NaSc(SeO3)2 in No. 62 by vdW-DF3-opt2 => E_f -1.85 eV atom⁻¹
TiB (titanium monoboride) in No. 62 by BLYP => E_f -0.75 eV atom⁻¹; vs observed: formation enthalpy = -38.3 kcal/mol (298 K, high-temperature equilibrium)
rock-salt thorium monocarbide in No. 225 by r2SCAN+rVV10 => E_f -0.43 eV atom⁻¹; vs observed: formation enthalpy = -123.8 kJ/mol, or -0.6418 eV/atom (298 K, standard enthalpy of formation)
Pd2In3 in No. 164 by rVV10 => E_f -0.42 eV atom⁻¹; vs observed: formation enthalpy = -276.1 kJ/mol (powder, 320 K, tin solution calorimetry)
NiAs-type PtSn in No. 194 by HSE06+D3 => E_f -0.72 eV atom⁻¹; vs observed: formation enthalpy = -117 kJ/mol (give or take 0.022, at 298 K, by direct calorimetry)
Ba3ThSe7 in No. 44 by r2SCAN-L => E_f -1.85 eV atom⁻¹
BaLa2In2Se7 in No. 55 by vdW-DF3-opt2 => E_f -1.48 eV atom⁻¹
LaAl in No. 63 by MS2 => E_f -0.44 eV atom⁻¹